Computed values

Within AM05, VAg3Te4 (P-43m) (remark: without LO-TO splitting) is found to have a top zone-centre optical mode of 258 cm^-1.

AlLa3O (Pm-3m) was studied in PET-OMAD-S (machine-learned potential) (remark: without LO-TO splitting), where its top zone-centre optical mode equals 304 cm^-1.

Within PET-MAD-S 1.6 (machine-learned potential), Al5P2As3 (R3m) (remark: without LO-TO splitting) is found to have a top zone-centre optical mode of 459 cm^-1.

AlRu2Sc2 (Immm) (+1.6% (001) biaxial strain, out-of-plane dimension fixed) was studied in r2SCAN meta-GGA (remark: without LO-TO splitting), where its top zone-centre optical mode equals 338 cm^-1.

Within MACE-MPA-0 (machine-learned potential), PtRuGeSi (Pmc21) (remark: without LO-TO splitting) is found to have a top zone-centre optical mode of 365 cm^-1.

MgCs2I4 (I4/mmm) was studied in r2SCAN meta-GGA (remark: without LO-TO splitting), where its top zone-centre optical mode equals 175 cm^-1.

GaZnPd4Sc2 (P4/mmm) was studied in DFT (PBEsol) (remark: without LO-TO splitting), where its top zone-centre optical mode equals 253 cm^-1.

CS2 (Cmce) was studied in r²SCAN+D3(BJ) (remark: without LO-TO splitting), where its top zone-centre optical mode equals 1577 cm^-1. In experiments on it, the highest zone-centre phonon is 1530 cm⁻¹ (ATR infrared).

half-Heusler SnCoV (F-43m) was studied in r2SCAN meta-GGA (remark: without LO-TO splitting), where its top zone-centre optical mode equals 267 cm^-1.

Within DFT (PBEsol), ZnZrF6 (R-3) (+0.8% uniaxial strain along [0001]) (remark: without LO-TO splitting) is found to have a top zone-centre optical mode of 651 cm^-1.

Within DFT (PBEsol), MoTa4 (R-3m) (uniaxial strain ε = +2.25% along [11-20]) (remark: without LO-TO splitting) is found to have a top zone-centre optical mode of 207 cm^-1.

ZrSe2 (C2/m) was studied in r2SCAN meta-GGA (remark: without LO-TO splitting), where its top zone-centre optical mode equals 266 cm^-1.